- orthorhombic IrCo₂Ni [No. 25]: DFT (PBE) formation energy 0.0 eV/atom
- In2PAs [P-4m2]: DFT (PBEsol) atomic volume 27 Å³/atom
- Sb [Pm-3m]: rSCAN atomic volume 30 Å³/atom [lab value: volume 31.55 Å³/atom (diffraction)]
- w-BN [No. 186], -2.4% uniaxial strain along [1-100]: DFT (PBE) cell parameter a 2.512 angstrom, unit-cell edge length c 4.230 angstrom, theoretical density 3.518 g/cm^3, nearest-neighbor distance averaged over all atoms 1.540 angstrom, min. B–1NN distance 1.540 angstrom, largest B–ligand distance in the first coordination shell 1.583 angstrom [lab value: unstrained BN (wurtzite, P63mc): a = 2.55 Å (300 K), density 3.454 g/cm³ (calculated from X-ray data)]